Calculated properties

crystal, space group, system, method, volume [Å³/atom], observed
Ba₂YZrO₆ (barium yttrium zirconium oxide), C2/m, at 5 GPa, MACE-MPA-0 (machine-learned potential), 16, -
Ni-Au-Zn compound Ni₂AuZn, I4/mmm, -, PET-OMat-S (machine-learned potential), 13, -
Ga₂Al₃AsSb₄, Cm, +1% uniaxial strain along [010], HSE06, 28, -
1:2 ordered perovskite Ba₃MgTa₂O₉, -, at 6 GPa, r2SCAN, 13, Ba3MgTa2O9 (P-3m1) at ambient pressure: volume = 13.65 Å³/atom (diffraction)